compound & space group & case & method & cell volume per atom [Å³ per atom] & lab value \\
\hline
Al4GaN4As & I-4m2 & - & SCAN & 12.4 & - \\
orthorhombic silver oxide (Ag2O3) & Fdd2, no. 43 & (100) biaxial strain, ε = -1% & DFT (PBEsol) & 12.2 & unstrained Ag2O3 (Fdd2): volume 12.36 Å³/atom (diffraction) \\
triclinic Co-Cu-Ni compound Co2Cu2Ni & P-1, no. 2 & - & DFT (PBEsol) & 10.8 & - \\
chalcopyrite CuInTe2 & - & uniaxial [001] strain of -1.5% & PET-OMat-S (machine-learned potential) & 31.1 & unstrained CuInTe2 (I-42d): volume 29.33 Å³/atom (diffraction) \\